Simulation summary

Ge2Mg3O7 (#36) by MACE-MPA-0 (machine-learned potential) (remark: without LO-TO splitting) => maximum zone-center phonon frequency (no LO-TO splitting) 692 1/cm
InN4ScY2 (#160) by PBEsol => total (electronic + ionic) dielectric constant 52.6
GeO6SnZn2 (#12), uniaxial strain ε = -1% along [001] by PBE (remark: doubtful) => m_h* (harmonic average over directions) 1.473 m0
PtRh (#166), -4.5% (10-10) biaxial strain by PBE => atomic volume 14.3 Å^3/atom
AsO3Pb (#225), P = 8 GPa by MACE-MPA-0 (machine-learned potential) => atomic volume 12.6 Å^3/atom
AlBi2FeO6 (#148), +2% (0001) biaxial strain by LDA+U => m_h* (harmonic average over directions) 1.118 m0, maximum spin magnetic moment on a single atom 4.204 μ_B, total energy per atom referenced to zero strain 10.17 meV per atom, average in-plane normal stress (+ tensile, − compressive) 7.038 GPa
zinc-blende gallium(III) nitride, uniaxial strain ε = +0.75% along [001] by PBE (remark: without LO-TO splitting) => maximum zone-center phonon frequency (no LO-TO splitting) 513 1/cm [measured: unstrained GaN (F-43m): highest zone-centre phonon = 552 cm⁻¹]
infinite-layer SrFeO2 (P4/mmm), spins ferromagnetic by PBE => atomic volume 13.6 Å^3/atom [measured: SrFeO2 (P4/mmm): volume = 13.84 Å³/atom (diffraction)]